| compound | space group | case | measured | functional | result |
|---|---|---|---|---|---|
| cesium hexaiodotellurate(IV) (Cs2TeI6) | Fm-3m | - | density 4.7 g/cm³ (cubic) | r2SCAN | density 4.55 g/cm³; energy above competing phases -83 meV/atom; cohesive energy 2.19 eV/atom |
| Al2Ge2O5(OH)4 | P1 | - | - | r²SCAN+rVV10 | volume 10.1 Å³/atom |
| Cd3Mn2O5 | C2/m | - | - | r²SCAN+U | formation energy -1.57 eV/atom |
| Te2S7 | C2 | - | - | DD-r²SCANH with spin-orbit coupling | computed band gap 1.63 eV |
| Na3LuSb2 | P42/nmc | - | - | r2SCAN | net magnetic moment 0.00 μB/atom |
| Li2ZnO2 | Cm | - | - | HSE06 | formation energy -1.71 eV/atom |
| orthorhombic BaF2 | Pnma | - | - | the Bethe-Salpeter equation (on r²SCAN's bands) | binding energy of the lowest singlet exciton by the Bethe-Salpeter equation 1.271 eV; separation of the lowest singlet from the first that isn't dark 13 meV; height of the lowest singlet exciton above the lowest triplet 209.9 meV |
| MnFe3 | P4/mmm | - | - | r2SCAN | largest atomic moment 3.38 μB; magnetisation 1.20 T; size of the spin polarisation at Fermi level 42 %; lead of parallel spins over the best other order -44.4 meV per magnetic atom |
| CuBS2 | Pmc21 | - | CuBS2 (I-42d): band gap 3.61 eV (powder, UV-Vis diffuse reflectance) | r²SCANh | computed least direct gap 2.35 eV; density 4.07 g/cm³; energy above competing phases 46 meV/atom |
| TiMnCo2As2 | Pmn21 | - | - | r2SCAN | formation energy -0.51 eV/atom |
| R-phase bismuth iron oxide | - | - | density 8.31 g/cm³ (polycrystal, pycnometer) | HSE06 | computed least direct gap 3.58 eV; density 8.27 g/cm³ |
| Li2ZnSn | F-43m | - | - | r2SCAN | formation energy -0.36 eV/atom |
| Ti3FeB5 | Cmcm | - | - | r2SCAN | volume 9.3 Å³/atom |
| RbSnCl3 | Pnma | no spin | - | r2SCAN | volume 34.4 Å³/atom |
| LiBaAs | P-6m2 | - | - | r²SCAN+rVV10 | density 4.53 g/cm³; energy above competing phases 44 meV/atom; cohesive energy 3.45 eV/atom |
| Mn2Cd4Sb2Te3 | P3m1 | - | - | r²SCAN+rVV10 | formation energy -0.29 eV/atom |